Simulation summary

TiVO4 (Cmmm) / DFT (LDA) / magnetic moment per atom 0.16 μB per atom
YFeNb2O8 (P2/c) / DFT (r2SCAN) / magnetic moment per atom 0.00 μB per atom
K4NiV2O6 (C2/m) / PBE+U / magnetic moment per atom 0.00 μB per atom
Rb4Mn3O6 (P-1) / DFT (r2SCAN) / magnetic moment per atom 0.00 μB per atom
MgCr2O4 (I41/amd) / mBJ / magnetic moment per atom 0.00 μB per atom
Li5Co2Fe5O12 (C2) / DFT (r2SCAN) / magnetic moment per atom 1.29 μB per atom
MnFeTe2, free-standing 2D crystal, +2% uniaxial strain in its plane, at right angles to a shortest lattice vector / DFT (PBEsol) / magnetic moment per atom 0.95 μB per atom
MoNi2Sn (Fm-3m) / DFT (LDA) / magnetic moment per atom 0.13 μB per atom
β-FeB / DFT (PBEsol) / magnetic moment per atom 0.56 μB per atom [expt.: saturation moment per atom = 0.56 μB (FeB type, bulk magnetic measurements)]
MnFe2 (Fmmm), +1.5% shear strain between [001] and [100] / DFT (PBE) / magnetic moment per atom 1.72 μB per atom
K2AgFeF6 (Fm-3m), +2% uniaxial strain along [111] / DFT (r2SCAN) (remark: not the ground state) / magnetic moment per atom 0.50 μB per atom
Fe3PdPtNi (P3m1), on the lattice of Fe3CoPtNi / DFT (PBE) / magnetic moment per atom 1.56 μB per atom
VSnSe4 (P-3m1) / PBE+D3(BJ) / magnetic moment per atom 0.18 μB per atom
Mn2Pt2GaBi (R3m), spins ferromagnetic / DFT (PBE) / magnetic moment per atom 1.27 μB per atom
La2CoAlO6 (P4/mmm), at 5 GPa / DFT (PBE) / magnetic moment per atom 0.06 μB per atom
HfNbTi2O8 (P-4m2) / LAK / magnetic moment per atom 0.08 μB per atom
brezinaite (Cr3S4) (C2/m) / DFT (PBE) (remark: not the ground state) / magnetic moment per atom 1.35 μB per atom
Pt3Fe (Pm-3m), on the lattice of Pt3Sn / DFT (PBE) / magnetic moment per atom 1.12 μB per atom [expt.: unstrained Pt3Fe (disordered fcc, Fm-3m): saturation moment per atom = 1 μB (disordered by cold working, low temperature)]
hematite (Fe2O3), spins ferromagnetic / DFT (PBEsol) / magnetic moment per atom 0.40 μB per atom [expt.: Fe2O3 (α (hematite), R-3c): saturation moment per atom = 0.002 μB (in a saturating field, along perpendicular to [111], weak ferromagnetic moment of canted antiferromagnet)]
Cs2V2Sb2O7 (P-3m1) / DFT (r2SCAN) / magnetic moment per atom 0.00 μB per atom
HfFe5Sn2Ge2 (Cm) / DFT (r2SCAN) / magnetic moment per atom 1.14 μB per atom
Sr2Cu2CoO5 (C2) / PBE+U / magnetic moment per atom 0.29 μB per atom
TiNbO4 (I-4m2) / DFT (LDA) / magnetic moment per atom 0.00 μB per atom
YMnBi2 (I4/mmm), +3% biaxial strain in the (100) plane / DFT (PBE) / magnetic moment per atom 1.00 μB per atom
fcc Co / DFT (PBE) / magnetic moment per atom 1.63 μB per atom [expt.: saturation moment per atom = 1.7 μB (close-packed cubic)]
Rb2CdFeF6 (P4/mmm) / PBE+U / magnetic moment per atom 0.00 μB per atom
CaY2CrO6 (R-3), at 4 GPa / LAK / magnetic moment per atom 0.20 μB per atom
SrRuO3 (Imma), +3% shear strain between [010] and [100] / DFT (PBEsol) / magnetic moment per atom 0.36 μB per atom [expt.: unstrained SrRuO3 (orthorhombic distorted perovskite (GdFeO3 type), Pnma): saturation moment per atom = 0.28 μB (high-field magnetization)]
Pt2V2O7 (Fd-3m) / DFT (r2SCAN) / magnetic moment per atom 0.36 μB per atom
Co3Zn2O8 (P63mc), -1% biaxial strain in the (0001) plane / DFT (r2SCAN) / magnetic moment per atom 0.23 μB per atom
Ta4OsFe2Ir (R-3m), -3.6% uniaxial strain along [0001], other dimensions held / DFT (r2SCAN) / magnetic moment per atom 0.49 μB per atom
KAgFeO2 (Cccm) / PBE+U / magnetic moment per atom 0.00 μB per atom